LiPF6 (R-3): calculated and measured properties

Density. Calculations give 3 g/cm³ with r²SCAN0, 2.854 g/cm³ with DFT (PBEsol), 2.95 g/cm³ with DFT (r2SCAN), 3.09 g/cm³ with r²SCAN+rVV10 and 2.62 g/cm³ with DFT (PBE). In the lab it is 2.84 g/cm³.

Formation energy. Calculations give -2.719 eV/atom with DFT (PBE), -3.001 eV/atom with r²SCAN+rVV10, -2.961 eV/atom with DFT (r2SCAN) and -3.072 eV/atom with r²SCAN0. Experiment gives -2296 kJ/mol, or -2.975 eV/atom (formation enthalpy, 298.15 K).

Lattice constant c. Calculations give 12.82 Å with DFT (PBE), 12.56 Å with DFT (r2SCAN) and 12.67 Å with DFT (PBEsol). In the lab it is 12.658 Å (single crystal, single-crystal XRD) and 12.65 Å (rhombohedral, hexagonal axes).

Lattice constant a. Calculations give 4.789 Å with DFT (r2SCAN), 4.915 Å with DFT (PBEsol) and 5.066 Å with DFT (PBE). Measurements give 4.932 Å (rhombohedral, hexagonal axes).